First-principles data

formula	symmetry	system	theory	remark	result	experiment
Ga4Al2P5As	Pmm2, orthorhombic	[010] axis strained uniaxially by -1.5%	DFT-PBEsol	-	orientationally averaged effective hole mass (harmonic average) 0.234 m₀; E(ε) − E(0) 1.916 meV atom⁻¹; uniaxial tensile stress (negative in compression) -1.999 GPa	-
KFeP3O9	R3, rhombohedral	-	PBE+U	-	magnetic moment per atom 0.29 Bohr magnetons per atom	-
hafnium molybdenum oxide HfMoO5	Pm, monoclinic	-4.5% [100] uniaxial strain, lateral dimensions fixed	DFT-PBE	-	uniaxial tensile stress (negative in compression) -10.24 GPa	-
CuAu-ordered Ga0.5Al0.5N	P-4m2, tetragonal	-	DFT (LDA)	-	lowest zone-centre optic mode frequency (negative when imaginary) 257.5 cm^-1; average high-frequency dielectric constant 5.055	Ga0.5Al0.5N (alloy, P63mc): electronic permittivity 4.4 (film, in the basal plane, infrared ellipsometry)
Se	P3_121, trigonal	-	PET-OMAD-S+D3(BJ) (machine-learned potential)	-	G_VRH 14.74 GPa; Hill-averaged Young's modulus 39.71 GPa; Poisson's ratio (Voigt–Reuss–Hill average) 0.347	shear modulus 9.2 GPa (trigonal, isotropic value for single-crystal data), Young's modulus 24 GPa, Poisson's ratio 0.27 (from measured elastic constants, ultrasonic)
lithium hafnium oxide Li8HfO6	R-3, rhombohedral	+2.4% (11-20) biaxial strain	DFT-r2SCAN	-	calculated smallest direct gap 5.924 eV	-
BiSbSTe2	R3m	-	PET-OMat-S (machine-learned potential)	without LO-TO splitting	maximum zone-center phonon frequency (no LO-TO splitting) 171 cm^-1	-
CaCd2As2	P-3m1	-0.5% biaxial strain in the (0001) plane	PBEsol+D3	-	lowest zone-centre optic mode frequency (negative when imaginary) 71.56 cm^-1	-
MnAu3B2C2	P-6m2	-	DFT-PBE	doubtful: it includes the strain energy of another functional's geometry	E_f 1.05 eV per atom	-
B20 CoSi	-	at a pressure of 4 GPa	RPBE	-	volume per atom 10.9 Å^3/atom	-
In2NSb	P3m1	-	SCAN	doubtful: it includes the strain energy of another functional's geometry	E_f 0.26 eV per atom	-
Bi5SbTe9	-	sheet	DFT-PBE	-	a-axis lattice constant 7.643 Å; mean nearest-neighbour distance 3.092 Å; thickness d from the bottommost to the topmost atom 7.543 Å	-
titanium tantalum aluminum carbide TiTaAlC	P-6m2, hexagonal	-	PET-OMAD-S (machine-learned potential)	-	volume per atom 13.8 Å^3/atom	-
chromium titanium niobium nitride CrTiNbN3	P-3m1, trigonal	P-3m1 site ordering, fraction of unlike pairs = 33%	PET-OMat-S (machine-learned potential)	-	volume per atom 9.8 Å^3/atom	-
Co-Ni-Al compound Co2NiAl3	P-3m1, trigonal	-	LDA (VWN)	-	magnetic moment per atom 0.12 Bohr magnetons per atom	-
ordered Ga0.75Al0.25N	Pm, monoclinic	-3% (001) biaxial strain	DFT-PBEsol	-	volume per atom 10.7 Å^3/atom	-